Computed values

With DFT (PBEsol), we obtain for calcite CaCO3 in R-3c (at 20 GPa) a calculated smallest direct gap of 5.167 eV.
Calculations on Ba in Im-3m (at 1.5 GPa) with DFT (PBEsol) yield a cell volume per atom of 51.0 A^3/atom. Experimentally, Ba (Im-3m) at ambient pressure has a volume of 62.50 Å³/atom (5 K, diffraction).
Calculations on SrMg2Sb2 in P-3m1 (+2% biaxial strain in the (0001) plane) with GW (G0W0 from PBE) yield a calculated smallest direct gap of 1.803 eV.
With r2SCAN meta-GGA, we obtain for Ir a c44 of 281.6 GPa, a Drude plasma energy ħω_p averaged over directions of 10.80 eV, a ⟨ρλ⟩ (orientational average) of 3.717 10⁻¹⁶ Ω m², a Hill-averaged Poisson ratio of 0.235, an aggregate compressional wave velocity VP of 5.592 km/s and a polycrystalline transverse sound velocity of 3.293 km/s. When it is measured, the C44 is 268.82 GPa (single crystal, 298 K), the Poisson's ratio is 0.26 (fcc, 298 K, annealed), the longitudinal speed of sound is 5.38 km/s (298 K) and the transverse speed of sound is 3050 m/s (fcc). When Ir (Fm-3m) is measured, the product of resistivity and mean free path is 3.8 10⁻¹⁶ Ω m² (film, 295 K, by Fuchs' model, Fuchs-Sondheimer fit of resistivity against thickness).
With DFT (PBEsol), we obtain for cubic CuPt3 in Pm-3m, No. 221 (on the lattice of Au3Cu) an electron-phonon coupling constant λ of 0.459 and an average distance an electron travels between collisions at 300 K of 7.015 nm.
Calculations on rock-salt HfC in Fm-3m with r2SCAN meta-GGA yield an average DOS within approximately ±0.4 eV of the Fermi level of 0.120 states/eV per atom.
Calculations on tetragonal Cu2TaTi in P4/mmm, No. 123 with DFT (PBEsol) yield a B0 of 175 GPa.
Calculations on hcp Zn (+2.4% uniaxial strain along [11-20]) with r2SCAN meta-GGA (remark: doubtful: the k-mesh, or the interpolation on it, may be too coarse) yield a cell volume per atom of 14.4 A^3/atom. Experiment gives unstrained Zn (P63/mmc) a volume of 15.21 Å³/atom (diffraction).
With DFT (PBEsol), we obtain for hcp La in P6_3/mmc, No. 194 a mean carrier speed at the Fermi energy of 3.583 10⁵ m/s, a G_VRH of 13.05 GPa, an isotropic Young's modulus in the Voigt–Reuss–Hill (VRH) scheme of 33.72 GPa, a c11 of 47.61 GPa, a c12 of 10.60 GPa and a c13 of 19.22 GPa. Experimentally, La (dhcp, P63/mmc) has a shear modulus of 14.9 GPa and a Young's modulus of 36.6 GPa (300 K).
Calculations on trigonal AlBaGeH in P3m1, No. 156 (+2% biaxial strain in the (0001) plane) with HSE06@PBE yield a calculated smallest direct gap of 1.530 eV.
Calculations on NbWRhAl in P4mm with r2SCAN+SOC (remark: doubtful: it includes the strain energy of another functional's geometry) yield an E_f of -0.29 eV/atom.
Calculations on tetragonal GeNbSi3W in P4mm, No. 99 with revPBE yield an average DOS within approximately ±0.2 eV of the Fermi level of 0.242 states/eV per atom.
Calculations on tetragonal ordered Ba0.5Sr0.5F2 in P4/mmm, No. 123 with DFT (PBE) yield a cell volume per atom of 18.7 A^3/atom.
Calculations on rhombohedral As2K4Zn in R-3m, No. 166 with DFT-LDA yield a frequency of the lowest Γ-point optical mode (negative values denote imaginary frequencies) of 37.06 1/cm.
With r2SCAN meta-GGA, we obtain for Mo a cell volume per atom of 15.6 A^3/atom. Experiment gives it a volume of 15.58 Å³/atom (diffraction).
Calculations on calcite-type CCdO3 with PET-OMAD-S (machine-learned potential) yield a cell volume per atom of 11.4 A^3/atom. In the lab, it shows a volume of 11.39 Å³/atom (diffraction).